Calculated properties

With DFT-PBEsol, we obtain for rhombohedral HgPAs [R3m, rhombohedral] a formation energy per atom of 0.1 eV per atom.
Calculations on tetragonal Rh2InSn [P4/mmm, tetragonal] with DFT-PBEsol yield a density of states N(E) averaged over approximately EF ± 0.2 eV of 0.511 states/eV per atom, a Hill-averaged shear modulus GH of 46.37 GPa, a Hill Young's modulus EH of 127.5 GPa, a C11 of 222.5 GPa, a C12 of 131.8 GPa and a C13 of 155.3 GPa.
Calculations on cubic SnGe [F-43m, cubic] (under biaxial strain of +4.5% in the (001) plane) with GFN1-xTB (tight binding) yield a mean atomic volume of 29 Å³ per atom.
With DFT-HSE06, we obtain for trigonal CsAgHfF6 [P312, trigonal] (shear strain of +2.25% between the [1-100] and [11-20] directions) (remark: without LO-TO splitting) a highest phonon wavenumber at q = 0 (without LO–TO splitting) of 576 cm^-1.
Calculations on monoclinic AgCNS [C2/c, monoclinic] with DFT-r2SCAN (remark: doubtful: it relaxed to a cell whose proportions differ from the given one's by over 8%) yield a mean atomic volume of 18 Å³ per atom. As measured, it has a volume of 17.71 Å³/atom (diffraction).
Calculations on tetragonal CsZnTlF4 [I4mm, tetragonal] (+3% strain along [001], no Poisson relaxation) with SevenNet-0 (machine-learned potential) yield an energy relative to the unstrained structure of 1.492 meV atom⁻¹ and a uniaxial stress (tension positive) of 0.688 GPa.
Calculations on tetragonal Ti2Mo [I4/mmm, tetragonal] with r2SCAN+SOC yield a density of states N(E) averaged over approximately EF ± 0.2 eV of 1.529 states/eV per atom.
With DFT-r2SCAN, we obtain for monoclinic NaLiCoSnO4 [P2/m, monoclinic] a magnetic moment of 0.4 μ_B/atom.
With DFT-HSE06, we obtain for tetragonal NaMnSe2 [I-4m2, tetragonal] a lowest zone-center optical phonon frequency (negative if imaginary) of 52.02 cm^-1.
Calculations on triclinic Bi3SbS4Br4 [P1, triclinic] (under biaxial strain of +1.2% in the (100) plane) with SevenNet-0+D3(BJ) (machine-learned potential) yield a lowest zone-center optical phonon frequency (negative if imaginary) of 28.94 cm^-1.
With DFT-PBEsol, we obtain for K3ClI2 [P-3m1] a lowest zone-center optical phonon frequency (negative if imaginary) of 44.79 cm^-1, an orientationally averaged electronic relative permittivity εr,∞ of 2.809, a static refractive index n(0) averaged over directions of 1.676 and a ne − no of -0.013.
With DFT-r2SCAN, we obtain for cubic IrPTe [P2_13, cubic] a hole effective mass mh* harmonically averaged over directions of 0.349 m₀.
With r2SCAN+D3(BJ), we obtain for Mg2BiPO6 [Cmcm] (remark: doubtful: it includes the strain energy of another functional's geometry) a formation energy per atom of -2.5 eV per atom.
Calculations on orthorhombic Nb5Pd [Cmmm, orthorhombic] with DFT-r2SCAN yield a computed Eg of 0.0 eV.
Calculations on tetragonal HfNi2Si2 [I4/mmm, tetragonal] (at 10 GPa) with r2SCAN+rVV10 yield a mean atomic volume of 13 Å³ per atom.
Calculations on β-MoSi2 [P6222] with BEEF-vdW yield a mean atomic volume of 13 Å³ per atom. When MoSi2 (I4/mmm) is measured, the volume is 13.42 Å³/atom (diffraction).
Calculations on orthorhombic TaW3Mo4 [Pmmm, orthorhombic] (under biaxial strain of +1.5% in the (100) plane) with EAM (force field) (remark: without LO-TO splitting) yield a highest phonon wavenumber at q = 0 (without LO–TO splitting) of 251 cm^-1.
Calculations on trigonal LaHfSbO6 [P312, trigonal] with revTPSS (remark: doubtful: it includes the strain energy of another functional's geometry) yield a formation energy per atom of -2.8 eV per atom.
With r2SCAN+D4, we obtain for orthorhombic Al3GaPAsSb2 [Amm2, orthorhombic] a hole effective mass mh* harmonically averaged over directions of 0.207 m₀ and a mixing enthalpy with respect to Amm2 Ga4PAsSb2 and Amm2 Al4PAsSb2 of 7.018 meV atom⁻¹.
With DFT-HSE06, we obtain for Zr3Sb [Pmmn] a computed Eg of 0.0 eV.
Calculations on cubic TaAuCuZn [F-43m, cubic] with HSEsol yield a lowest zone-center optical phonon frequency (negative if imaginary) of 125.2 cm^-1.
With optB88-vdW, we obtain for B2 VRu (under uniaxial strain of +1.5% in the [111] direction) a density of states N(E) averaged over approximately EF ± 0.2 eV of 1.764 states/eV per atom, an avg. Fermi velocity vF of 2.887 10⁵ m/s, an energy relative to the unstrained structure of 2.452 meV atom⁻¹ and a uniaxial stress (tension positive) of 3.495 GPa.
Calculations on trigonal Mg2CdZn3O6 [P3m1, trigonal] (under biaxial strain of -0.8% in the (10-10) plane) with DFT-HSE06 yield a computed Eg of 3.0 eV.
Calculations on tetragonal Rb2PtF4Cl2 [I4/mmm, tetragonal] with DFT-PBEsol yield a mean atomic volume of 21 Å³ per atom.
With DFT (LDA), we obtain for rhombohedral InGa3P2As2 [R3m, rhombohedral] a mean atomic volume of 22 Å³ per atom.
Calculations on monoclinic BeCdSe2 [Cm, monoclinic] (at 1.5 GPa) with DFT-PBEsol yield a computed Eg of 1.5 eV.
Calculations on orthorhombic InGa2AlAs4 [Amm2, orthorhombic] (under uniaxial strain of -3% in the [100] direction) with r2SCAN-L yield an energy relative to the unstrained structure of 7.017 meV atom⁻¹ and a uniaxial stress (tension positive) of -3.272 GPa.
With DFT-PBEsol, we obtain for cubic Cd4Se3O [P-43m, cubic] an incompressibility of 61 GPa.
Calculations on hexagonal Hf2GeN [P6_3/mmc, hexagonal] (under biaxial strain of +1.2% in the (0001) plane) with DFT-PBEsol (remark: doubtful) yield an energy relative to the unstrained structure of 2.582 meV atom⁻¹.
With DFT-PBEsol, we obtain for rhombohedral La2ZnNiO6 [R-3, rhombohedral] a lowest zone-center optical phonon frequency (negative if imaginary) of 67.66 cm^-1.
With WC, we obtain for tetragonal BaPtTe [I4_1md, tetragonal] a mean atomic volume of 28 Å³ per atom.
Calculations on Cs2Li4BiSb [Pmm2] with r2SCAN+D4 yield an electron band mass of 0.22 m₀.